Q: What does rSCAN give for Sn substituting for Ga in GaBAs2 in R3m (1 in 7) (remark: doubtful: it includes the strain energy of another functional's geometry)?
A: The substitution energy E_sub is 2.16 eV.

Task: estimate the DFT (PBE) result for LaNi2Pt3 in Cmmm (remark: doubtful).
Answer: mixing enthalpy with respect to P6/mmm LaNi5 and P6/mmm LaPt5 -49.44 meV/atom

Task: estimate the DFT (PBEsol) result for a (111)-oriented bcc elemental iron surface in Im-3m (4.8 Å film).
Answer: maximum site-projected spin moment 2.804 μB

Q: What does DFT (PBEsol) give for Ti4Al2CN in P-3m1?
A: The ΔHf is -1.03 eV atom⁻¹.

Q: What does r2SCAN meta-GGA give for a neutral Hf vacancy (V_Hf) (site 1 of 2) in Hf6C5 in C2/m (33-atom cell)?
A: The mean outward relaxation of the nearest neighbours around the defect is 0.124 Å and the maximum host-atom displacement Δr_max is 0.136 Å.

Q: What does DFT (PBEsol) give for a H-for-O substitution (H_O) (site 2 of 2) in strontium titanium oxide (SrTiO3) in P4/mbm (1 in 18)?
A: The unit-cell parameter a is 5.511 Å, the c lattice constant is 3.895 Å, the average of the 2 shortest interatomic distances from the doping site is 2.012 Å and the relative variation of the volume per atom is 0.043 %.

Task: estimate the DFT (PBE) result for a Bi-for-Sn substitution (Bi_Sn) (next to 4 Ge) in ordered Sn0.25Ge0.625Si0.125 in R3m (12.5% Bi).
Answer: DOS within ~0.4 eV of EF 0.135 states/eV per atom

Q: What does r2SCAN+rVV10 give for a substitutional B impurity (B_C) (site 2 of 2) in carbon (C) in R-3m (1 in 64)?
A: The calculated electronic gap between occupied and empty levels is 0.000 eV.

Task: estimate the PET-OMAD-S (machine-learned potential) result for a (010)-oriented CdSb-type zinc monoantimonide surface (11.5 Å film).
Answer: surface formation energy 0.42 J m⁻²

Q: What does DFT (PBEsol) give for the (010) surface of Pd7Se2 in P21/c (5.3 Å film)?
A: The surface formation energy is 1.16 J m⁻².

Task: estimate the r2SCAN meta-GGA result for AlIn5WO12 in P1.
Answer: mass density 7.171 g/cm3, mean nearest-neighbor separation 1.973 Å, unit-cell parameter a 6.004 Å, lattice parameter b 6.279 Å, c lattice constant 6.295 Å and mean Al–neighbor distance (6 nearest neighbors) 2.049 Å

Task: estimate the DFT (PBEsol) result for SnCSi14 in P-42m.
Answer: unit-cell parameter a 5.368 Å and c lattice constant 10.66 Å

Task: estimate the RPBE result for a (11-20)-oriented ScInGaN3 surface in P3m1 (9.5 Å film).
Answer: conduction band minimum below the vacuum level 3.94 eV

Task: estimate the DFT-LDA result for ordered Ta0.5Nb0.5N in Pmm2.
Answer: ΔHf -1.58 eV atom⁻¹

Task: estimate the MACE-MPA-0+D3(BJ) (machine-learned potential) result for the neutral N self-interstitial (N_i) in GaAlInN3 in P3m1 (24-atom cell, from the pure elements).
Answer: defect formation enthalpy ΔHf 2.55 eV

Q: What does PET-OMat-S (machine-learned potential) give for a (11-20)-oriented InGaNAs surface in R3m (3.8 Å film)?
A: The surface formation energy is 0.45 J m⁻².

Task: estimate the DFT (PBEsol) result for the (100) face of lead dibromide (PbBr2) in P4_2/mnm (10.6 Å film).
Answer: surface formation energy 0.15 J m⁻²

Q: What does DFT (PBE) give for a (010)-oriented ordered Sn0.25Si0.75 surface in Fmm2 (9.6 Å film, hydrogen-capped)?
A: The ionisation energy is 4.54 eV.

Task: estimate the PET-MAD-S 1.6 (machine-learned potential) result for Y2ClF in R3m.
Answer: VRH shear modulus G 26.28 GPa, Young's modulus (Voigt–Reuss–Hill average) 67.69 GPa, elastic tensor component C11 97.06 GPa, elastic tensor component C12 41.05 GPa, elastic tensor component C13 30.56 GPa and elastic tensor component C33 82.93 GPa

Q: What does SevenNet-0 (machine-learned potential) give for an In-for-Hf substitution (In_Hf) in hafnium(IV) selenide (HfSe2) in P-3m1 (under -1.5% of biaxial strain in the (0001) plane, 1 in 9) (remark: doubtful: it includes the strain energy of another functional's geometry)?
A: The substitution energy E_sub is 2.91 eV.

Q: What does DFT-LDA give for a (11-20)-oriented NiCu3 surface in R-3m (4.9 Å film)?
A: The DOS within ~0.2 eV of EF is 0.734 states/eV per atom.

Q: What does DFT (PBE) give for the (110) surface of IrO2 in P42/mnm (16.0 Å film)?
A: The mean nearest-neighbor separation is 1.972 Å, the extent of the slab's atomic coordinates along the surface normal is 15.25 Å and the minimum distance between any two atoms is 1.944 Å.

Task: estimate the DFT (PBE) result for Rb2AgInBr6 in Fm-3m.
Answer: V/N 34.6 Å³ per atom

Q: What does HSE06@PBE give for MgZn3S2Se2 in Amm2?
A: The calculated maximum bandgap in the neighbourhood of the Fermi energy is 2.820 eV and the calculated electronic gap between occupied and empty levels is 2.820 eV.

Task: estimate the DFT (PBE) result for a (010)-oriented M'-yttrium orthotantalate surface (16.6 Å film).
Answer: ionisation energy 7.55 eV

Task: estimate the DFT (PBEsol) result for the (110) face of boron nitride (BN) in F-43m (12.8 Å film).
Answer: conduction band minimum below the vacuum level 4.30 eV
Experimentally, BN (cubic, F-43m) has an electron affinity of -0.3 eV.

Task: estimate the DFT (PBE) result for a (11-20)-oriented ordered Cs0.5K0.5Br surface in R-3m (9.9 Å film).
Answer: calculated band gap 3.78 eV

Q: What does DFT-LDA give for 2H-silver gallate in P6_3/mmc?
A: The calculated maximum bandgap in the neighbourhood of the Fermi energy is 0.620 eV and the calculated electronic gap between occupied and empty levels is 0.620 eV.
In experiments on AgGaO2 (3-layer polytype, R-3m), the band gap is 2.5 eV (powder, diffuse reflectance).

Task: estimate the r2SCAN meta-GGA result for a neutral Ga vacancy (V_Ga) in a sheet of gallium(II) selenide (GaSe) (36-atom cell).
Answer: thickness between the outermost atoms 4.777 Å, mean outward relaxation of the nearest neighbours around the defect -0.603 Å and maximum host-atom displacement Δr_max 1.181 Å

Q: What does DFT (PBE) give for a (11-20)-oriented HfTaNb2N4 surface in P3m1 (4.5 Å film)?
A: The surface formation energy is 2.35 J m⁻².

Task: estimate the DFT (PBE) result for CrAlO2Cl2 in Pmm2.
Answer: net magnetic moment μ 0.50 μB/atom

Task: estimate the DFT (PBEsol) result for zirconium ruthenium phosphide (ZrRuP) in Pnma.
Answer: unit-cell parameter a 6.401 Å, lattice parameter b 3.853 Å, c lattice constant 7.281 Å, mass density 8.258 g/cm3, mean nearest-neighbor separation 2.502 Å and minimum distance between any two atoms 2.386 Å
Experimentally, ZrRuP (Pnma) has a = 6.401, b = 3.868, c = 7.32 Å (on the paper's own axes).